Computed values

crystal & space group & case & theory & remark & result & measured \\
\hline
TaN & P63/mmc & - & optB88-vdW & - & average volume per atom 10.8 A^3/atom & volume 9.89 Å³/atom (diffraction) \\
CdZnSeTe & R3m & - & Stillinger-Weber (force field) & - & average volume per atom 27.8 A^3/atom & - \\
RuCo2Si6 & P-3m1 & +1.5% uniaxial strain along [0001] & PBEsol & - & average volume per atom 13.3 A^3/atom & - \\
PbMgSSe & R3m & - & WC & - & average volume per atom 29.7 A^3/atom & - \\
BiSeCl & Pnma & at 6 GPa & PBE & - & density ρ 7.013 g/cm3; average nearest-neighbor distance 2.823 angstrom; shortest bond length from Bi to its first coordination sphere 2.780 angstrom; longest center-to-vertex distance in the Bi coordination polyhedron 3.010 angstrom; relative volume variation -26.74 % & - \\
Te4Se5 & P1 & P1 order with 67% unlike pairs & PBE+D3 & doubtful: it includes the strain energy of another functional's geometry & total energy with respect to the P1 configuration with 89% unlike-atom pairs 12.22 meV per atom & - \\
ordered AlAs0.5Sb0.5 & R3m & -2% uniaxial strain along [11-20] & r2SCAN & - & mean transverse normal strain 0.471 % & - \\
ordered Cd0.8Hg0.2S & I-4m2 & - & PBE & - & calculated band gap 0.66 eV & - \\
Na6Ti2CrF18 & P321 & - & PBE+U & - & lattice constant a 9.346 angstrom; lattice constant c 5.185 angstrom & - \\
ordered Nb0.5Ta0.5C & R-3m & - & vdW-DF-cx & without LO-TO splitting & highest-frequency Γ mode without LO–TO splitting 675 cm^-1 & - \\
Se3Cl2 & P21/c & - & r2SCAN+D3(BJ) & - & E_f -0.25 eV per atom & - \\
TiHfS4 & P-3m1 & - & PBE+D3(BJ) & - & average volume per atom 19.8 A^3/atom & - \\